DFT results

Crystal  Space group  System  Theory  Remark  Result  observed
tetragonal Au2NiSn  P4/mmm  -  PBEsol+DMFT  -  largest screened d-shell local moment in the paramagnetic phase 0.337 Bohr magnetons; instantaneous d-shell moment (maximum over sites) 0.980 Bohr magnetons; effective mass enhancement 1.687  -
orthorhombic CuAu5In2  Pmm2  +2% biaxial strain parallel to (010), zero out-of-plane strain  GGA-PBEsol  -  ΔE vs. the undeformed cell 11.25 meV/atom; mean biaxial stress (tension positive) 5.035 GPa  -
MgGe2  R-3m  -  r²SCAN  -  electronic DOS in a window of about ±0.2 eV centered on the Fermi energy 0.235 states/eV per atom; mean Fermi speed 7.544 10⁵ m/s; Hill shear modulus 32.36 GPa; VRH Young's modulus 82.32 GPa; C11 116.7 GPa; C12 31.16 GPa  -
orthorhombic PbSiGe2  Amm2  under uniaxial strain of +1.6% in the [100] direction  r²SCAN  -  longest center-to-vertex distance in the Si coordination polyhedron 2.694 angstrom; mean transverse strain ε_trans -0.393 %  -
CoPd5  Cmmm  -  PET-OMat-S (machine-learned potential)  without LO-TO splitting  highest phonon wavenumber at q = 0 (without LO–TO splitting) 211 cm⁻¹  -
Cs2Rb2HgSb2  R-3m  -1% biaxial strain in the (0001) plane  GGA-PBEsol  -  harmonic mean of the directional hole effective masses 1.072 m_0; ΔE vs. the undeformed cell 0.766 meV/atom; mean biaxial stress (tension positive) -0.233 GPa  -
monoclinic Pd3Fe7  C2/m  spin-restricted  r²SCAN  -  cell length a 12.91 angstrom; cell length b 3.568 angstrom; c lattice constant 5.075 angstrom; D_calc 10.29 g/cm3; mean nearest-neighbour (NN) spacing 2.459 angstrom  -
β-MoGe2  -  (100) biaxial strain, ε = +1.2%  r²SCAN  -  c lattice constant 8.290 angstrom; D_calc 8.720 g/cm3; mean nearest-neighbour (NN) spacing 2.683 angstrom; smallest first-neighbour distance of molybdenum 2.707 angstrom; longest center-to-vertex distance in the Mo coordination polyhedron 2.809 angstrom; relative change in the (100) interplanar spacing -0.658 %  unstrained MoGe2 (β, I4/mmm): a = 3.313, c = 8.195 Å (X-ray diffraction); unstrained MoGe2 (β, MoSi2 type, I4/mmm): density 8.91 g/cm³ (X-ray)
monoclinic Cs2U2O7  C2/m  (001) biaxial strain, ε = +0.75%  vdW-DF2  -  V/N 21 Å³ per atom  -
hexagonal VNi7  P-6m2  -  HSE  doubtful: a missing or small moment may come from starting with too little spin, or none  K0 226 GPa  -
Cd2Pb2Se3Te  P3m1  -  TASK  -  E_onset (α = 10 μm⁻¹) 2.753 eV; optical reflectivity at a wavelength of 589 nm 20.31 %; RI at 589 nm 2.641; 589 nm extinction coefficient 0.019; RI at 193 nm 1.742; 193 nm extinction coefficient 1.833  -
tetragonal ErIrSi3  I4mm  under uniaxial strain of +1.6% in the [001] direction, other dimensions fixed  MGGAC  -  electronic DOS in a window of about ±0.2 eV centered on the Fermi energy 1.096 states/eV per atom; electron spin polarization in an energy window around EF -79.97 %; largest local magnetic moment (spin contribution) 2.623 Bohr magnetons  -
Fe3Si  Fm-3m  -4.5% uniaxial strain along [111]  GGA-PBEsol  -  V/N 10 Å³ per atom  unstrained Fe3Si (Fm-3m): volume 11.34 Å³/atom (diffraction)
CdHgSe2  P4/mmm  at 1 GPa  HSE  -  electronic DOS in a window of about ±0.4 eV centered on the Fermi energy 0.270 states/eV per atom  -
hexagonal Ba2Au2AsSb  P-6m2  -  MACE-MPA-0 (machine-learned potential)  without LO-TO splitting  highest phonon wavenumber at q = 0 (without LO–TO splitting) 152 cm⁻¹  -
rhombohedral SrSiF6  R-3  -  GAM  -  computed Eg (direct) 7.250 eV  -
orthorhombic Ca2MgSe3  Immm  -  SCAN+rVV10  -  V/N 24 Å³ per atom  -
orthorhombic HfZr2Ru4Ge2Si2  Immm  -  PBEsol+DMFT  -  largest screened d-shell local moment in the paramagnetic phase 0.086 Bohr magnetons; instantaneous d-shell moment (maximum over sites) 1.474 Bohr magnetons; effective mass enhancement 1.107  -
tetragonal Gd2BiO2  I4/mmm  (001) biaxial strain, ε = +2%  GGA-PBEsol  -  magnetic moment per atom 2.8 μB/atom  -
tetragonal MgGeAs2  I-42d  pressurized to 0.5 GPa  vdW-DF2  -  K0 45 GPa  -
Cs3Rb2AuSbP  R3m  -  MS0  -  computed Eg 1.5 eV  -
beta-BiFeO3  Pnma  -  mBEEF  not the ground state  largest local magnetic moment (spin contribution) 4.155 Bohr magnetons  BiFeO3 (perovskite, R3c): ordered moment 3.7 μB (for Fe, neutron diffraction)
monoclinic Tl2CuMnCl6  C2/m  collinear up-up-down state  LDA  -  magnetic moment per atom 0.1 μB/atom  -
BaLi4As2  R-3m  on the lattice of BaLi4Sb2  HSEsol  -  computed Eg 1.3 eV  -
tetragonal TaMoN  P4/nmm  -  HSE12  -  computed Eg 0.0 eV  -
rhombohedral YAgSeTe  R-3m  -  MACE-MPA-0+D3(BJ) (machine-learned potential)  -  Hill shear modulus 12.71 GPa; VRH Young's modulus 35.40 GPa; C11 70.86 GPa; C12 54.47 GPa; C13 42.28 GPa; C33 76.08 GPa  -
rhombohedral Sc4AgNi2Mg  R-3m  -  LDA  -  electronic DOS in a window of about ±0.2 eV centered on the Fermi energy 0.828 states/eV per atom  -
rhombohedral Al3B4N6As  R3m  -  r²SCAN  -  formation energy from the elements -0.9 eV atom⁻¹  -
rhombohedral CaTiF6  R-3m  -  WC  -  formation energy from the elements -3.7 eV atom⁻¹  -
MnTe  P63/mmc  -  PBEsol+SOC  not the ground state  electronic DOS in a window of about ±0.2 eV centered on the Fermi energy 0.990 states/eV per atom; largest local magnetic moment (spin contribution) 3.479 Bohr magnetons; maximum magnitude of the site-projected orbital moment 0.041 Bohr magnetons; mean Fermi speed 2.777 10⁵ m/s  ordered moment 4.62 μB (for Mn, at 2 K, by neutron diffraction, on a single crystal)
tetragonal Ca2VO4  I-42d  spin-restricted  r²SCAN  -  cell length a 7.734 angstrom; c lattice constant 6.945 angstrom; D_calc 3.119 g/cm3; mean nearest-neighbour (NN) spacing 1.940 angstrom  -
CO2  Pbcn  at 8 GPa  HSE06+D3  -  cell length a 4.329 angstrom; cell length b 5.650 angstrom; c lattice constant 5.254 angstrom; D_calc 2.275 g/cm3; mean nearest-neighbour (NN) spacing 1.158 angstrom; smallest first-neighbour distance of oxygen 1.158 angstrom  CO2 (solid, Pa-3) at ambient pressure: density 1.565 g/cm³ (193 K)